First-principles data

| Compound | Space group | System | Method | Remark | Result | observed |
|---|---|---|---|---|---|---|
| TiMnO4 | P2/c | neutral antisite manganese on the titanium sublattice, 24-atom cell | DFT (r2SCAN) | not the ground state | average nearest-neighbor outward relaxation at the defect site -0.037 Å; maximum atomic displacement in the host lattice 0.048 Å | - |
| (010)-oriented Ca2ZnNAs surface | P21/m | 7.6 Å film | N12 | - | ionization potential 3.5 eV | - |
| CaCo4As2 | - | (100)-oriented slab, about 14 Å thick (on the ordered crystal's own axes), with Bi for the outermost As | DFT (r2SCAN) | - | N(E) within ~0.2 eV of E_F 0.737 states/eV per atom; electron spin polarization in an energy window around E_F -25.94 %; largest local magnetic moment (spin contribution) 1.760 Bohr magnetons | - |
| La3Pd4 | R-3 | barium dopant on a lanthanum site, 1 in 12 | hybrid DFT (HSE06) | doubtful: it includes the strain energy of another functional's geometry | substitution energy 0.9 eV | - |
| (010)-oriented Sc6Sb5Te surface | C2/m | 6.2 Å film | DFT (r2SCAN) | - | vacuum work function 4.1 eV | - |
| (110)-oriented Cs2NaScH6 surface | Fm-3m | 12.5 Å film | LDA+SOC | - | ionization potential 5.0 eV | - |
| (001)-oriented Sc2Ge surface | P4/nmm | 14.8 Å film | hybrid DFT (HSE06) | - | vacuum work function 3.1 eV | - |
| FePt2Ni | I-4m2 | - | AM05 | doubtful: it includes the strain energy of another functional's geometry | E_f -0.1 eV/atom | - |
| TaTiMoAl8Ni | P3m1 | - | optB88-vdW | doubtful: it includes the strain energy of another functional's geometry | E_f -0.3 eV/atom | - |
| Y6Au5Sn | Cmmm | (010) surface, 7.6 Å film | DFT (r2SCAN) | - | vacuum work function 3.3 eV | - |
| NbW2Mo | F-43m | - | MACE-MPA-0 (machine-learned potential) | - | longitudinal wave speed c_L in a polycrystal 5.928 km s⁻¹; transverse acoustic velocity v_T in polycrystalline form 2.975 km s⁻¹; Θ_D (elastic) 390.4 K | - |
| Si6CGe5 | Pm | tin dopant on a germanium site (site 2 of 5), 1 in 20 | r2SCAN+SOC | - | N(E) within ~0.4 eV of E_F 0.066 states/eV per atom | - |
| Al2B3N5 | Imm2 | gallium dopant on a boron site (site 2 of 2), 16.7% Ga | HISS | - | calculated largest energy gap near the Fermi level 5.129 eV; calculated occupied-unoccupied gap 5.129 eV | - |
| Co2AlSi2 | P-3m1 | Ge substituting for Co, 1 in 12 | DFT (r2SCAN) | - | N(E) within ~0.4 eV of E_F 0.217 states/eV per atom | - |
| (010)-oriented FeBi2HfO6 surface | P21/c | 9.0 Å film | DFT (r2SCAN) | - | E_vac − E_CBM 3.3 eV | - |
| Cu2HfAs2 | P-3m1 | neutral interstitial lithium atom, 30-atom cell | DFT (r2SCAN) | - | N(E) within ~0.4 eV of E_F 0.245 states/eV per atom | - |
| Cu4CoSn2S7 | C2 | - | MS1 | not the ground state; doubtful: it includes the strain energy of another functional's geometry | E_f -0.3 eV/atom | - |
| M'-type lutetium tantalate | - | - | DFT (r2SCAN) | - | volume per atom 12 Å³/atom | volume = 11.92 Å³/atom (diffraction) |
| TaWS4 | R3m | arsenic dopant on a sulfur site (site 4 of 4), 1 in 16 | DFT-LDA | doubtful: it includes the strain energy of another functional's geometry | substitution energy 2.5 eV | - |
| SbH4Br | P4/nmm | - | rev-vdW-DF2 | - | Hill-averaged shear modulus G_H 9.95 GPa; Hill-averaged Young's modulus 25.51 GPa; c11 31.99 GPa; c12 8.50 GPa; c13 16.02 GPa; c33 31.20 GPa | - |
| In4N3As | P3m1 | neutral indium vacancy (site 3 of 4), 32-atom cell, from the pure elements | rev-vdW-DF2 | doubtful | defect formation enthalpy ΔH_f -0.1 eV | - |
| TlHSnF6 | P1 | indium dopant on a tin site, 1 in 4 | WC | - | cell spin magnetic moment 1 Bohr magnetons; largest local magnetic moment (spin contribution) 0.464 Bohr magnetons | - |
| ScRh2Sn | P4/mmm | - | r2SCAN+rVV10 | - | calculated band gap 0.0 eV | - |
| Cu6MoO8 | Pm-3 | neutral antisite molybdenum on the copper sublattice, 30-atom cell, from the pure elements | DFT (r2SCAN) | doubtful: the cells may be in different spin or electronic states, so their differences needn't come from the stated change | defect formation enthalpy ΔH_f -1.2 eV | - |